Simulation summary

With MACE-MPA-0 (machine-learned potential), we obtain for VAlO3 (space group R32) (remark: without LO-TO splitting) a top zone-centre optical mode of 705 cm⁻¹.

Calculations on Sn3Ge4Se4Te3 (space group R3m) with SevenNet-0 (machine-learned potential) (remark: without LO-TO splitting) yield a top zone-centre optical mode of 178 cm⁻¹.

Calculations on ordered W0.5Mo0.5 (space group Cmmm) (uniaxial strain ∥ [001]: -1.6%) with AM05 (remark: without LO-TO splitting) yield a top zone-centre optical mode of 265 cm⁻¹.

Calculations on TaW6 (space group Fmmm) with GFN1-xTB (tight binding) (remark: without LO-TO splitting) yield a top zone-centre optical mode of 256 cm⁻¹.

Calculations on ordered HgS0.5Se0.5 (space group R-3m) with rVV10 (remark: without LO-TO splitting) yield a top zone-centre optical mode of 173 cm⁻¹.

Calculations on SnPtS4 (space group P2/m) with PBE+D3(BJ) (remark: without LO-TO splitting) yield a top zone-centre optical mode of 333 cm⁻¹.

With GGA-PBE, we obtain for sodium lanthanum oxide (NaLaO2) (space group R-3m) (remark: doubtful; without LO-TO splitting) a top zone-centre optical mode of 413 cm⁻¹.

Calculations on Cd5Be3Te8 (space group Cm) with PET-OMAD-S (machine-learned potential) (remark: without LO-TO splitting) yield a top zone-centre optical mode of 451 cm⁻¹.

With GFN1-xTB (tight binding), we obtain for CaF2-type cobalt disilicide (-3% equibiaxial strain in (001), other strain components zero) (remark: without LO-TO splitting) a top zone-centre optical mode of 401 cm⁻¹.

Calculations on Ga6SbPSe4 (space group C2/m) with PET-MAD-S 1.6 (machine-learned potential) (remark: without LO-TO splitting) yield a top zone-centre optical mode of 235 cm⁻¹.

Calculations on Zn3SeTe2 (space group P3m1) with PET-MAD-S 1.6 (machine-learned potential) (remark: without LO-TO splitting) yield a top zone-centre optical mode of 214 cm⁻¹.

With Tersoff (force field), we obtain for wurtzite Si0.5Ge0.5 (space group P6_3mc) (uniaxial strain ∥ [1-100]: -1.5%) (remark: without LO-TO splitting) a top zone-centre optical mode of 457 cm⁻¹. When Si0.5Ge0.5 (diamond-type random alloy, Fd-3m) is measured, the highest zone-centre phonon is 490 cm⁻¹ (film, 300 K, Raman scattering).

With PET-OMat-S (machine-learned potential), we obtain for iron disilicide (FeSi2) (space group P4/mmm) (+1.5% [100] uniaxial strain, lateral dimensions fixed) (remark: without LO-TO splitting) a top zone-centre optical mode of 522 cm⁻¹.

With r2SCAN+D3(BJ), we obtain for MoSeTe (space group P-6m2) (remark: without LO-TO splitting) a top zone-centre optical mode of 342 cm⁻¹.

With vdW-DF-cx, we obtain for graphite (carbon) (space group P6_3/mmc) (shear strain of +1.12% between the [1-100] and [11-20] directions) (remark: without LO-TO splitting) a top zone-centre optical mode of 1604 cm⁻¹. When unstrained C (graphite, P63/mmc) is measured, the highest zone-centre phonon is 1587 cm⁻¹ (single crystal, E1u mode, infrared-active).

Calculations on CSi3 (space group P-4m2) with PET-OMat-S (machine-learned potential) (remark: without LO-TO splitting) yield a top zone-centre optical mode of 635 cm⁻¹.

Calculations on Pd2Ag3 (space group P4/mmm) with PET-OMat-S (machine-learned potential) (remark: without LO-TO splitting) yield a top zone-centre optical mode of 175 cm⁻¹.

Calculations on ordered InP0.5As0.5 (space group P-4m2) (uniaxial strain ∥ [001]: +2.25%) with GFN1-xTB (tight binding) (remark: without LO-TO splitting) yield a top zone-centre optical mode of 323 cm⁻¹.

Calculations on ordered Sn0.5Ge1.5Pb (space group I-4m2) with GGA-PBE (remark: without LO-TO splitting) yield a top zone-centre optical mode of 197 cm⁻¹.

With MACE-MPA-0 (machine-learned potential), we obtain for Hf2ZrTaO8 (space group Pmm2) (remark: without LO-TO splitting) a top zone-centre optical mode of 680 cm⁻¹.

With GFN1-xTB (tight binding), we obtain for zinc-blende GaAs (space group F-43m) (+3% biaxial strain in the (001) plane, other dimensions held) (remark: without LO-TO splitting) a top zone-centre optical mode of 192 cm⁻¹. Experiment gives unstrained GaAs (F-43m) a highest zone-centre phonon of 269.1 cm⁻¹ (polycrystal, 295 K, micro-Raman).

Calculations on TiTaRuCu (space group F-43m) with GGA-PBE (remark: without LO-TO splitting) yield a top zone-centre optical mode of 216 cm⁻¹.

Calculations on In5C3N (space group P6_3mc) with PET-OMat-S (machine-learned potential) (remark: without LO-TO splitting) yield a top zone-centre optical mode of 539 cm⁻¹.

Calculations on Ta4GeC3 (space group P-43m) (+0.5% uniaxial strain along [001]) with DFT-LDA (remark: without LO-TO splitting) yield a top zone-centre optical mode of 699 cm⁻¹.

Calculations on titanium disulfide (TiS2) (space group P-3m1) (-3% biaxial strain parallel to (0001)) with PBE+D3(BJ) (remark: without LO-TO splitting) yield a top zone-centre optical mode of 406 cm⁻¹.

Calculations on SiC7 (space group P-43m) (+2.4% biaxial strain in the (001) plane) with GFN1-xTB (tight binding) (remark: without LO-TO splitting) yield a top zone-centre optical mode of 1186 cm⁻¹.

Calculations on FeScO3 (space group R32) with rigid-ion Morse (force field) (remark: not the ground state; without LO-TO splitting) yield a top zone-centre optical mode of 815 cm⁻¹.

With GGA-PBE, we obtain for barium monosilicide (BaSi) (space group Cmcm) (remark: without LO-TO splitting) a top zone-centre optical mode of 321 cm⁻¹.

With PBE+D3(BJ), we obtain for ZrSnS4 (space group P2/m) (at 1.5 GPa) (remark: without LO-TO splitting) a top zone-centre optical mode of 334 cm⁻¹.

Calculations on hafnium silicate (HfSiO4) (space group F-43m) with GGA-PBEsol (remark: without LO-TO splitting) yield a top zone-centre optical mode of 1071 cm⁻¹. As measured, HfSiO4 (I41/amd) has a highest zone-centre phonon of 1022 cm⁻¹ (powder, Raman spectroscopy).

With GGA-PBE, we obtain for CoCu (space group P6_3/mmc) (remark: without LO-TO splitting) a top zone-centre optical mode of 259 cm⁻¹.

With GGA-PBE, we obtain for NaLi2F3 (space group I4/mmm) (remark: without LO-TO splitting) a top zone-centre optical mode of 464 cm⁻¹.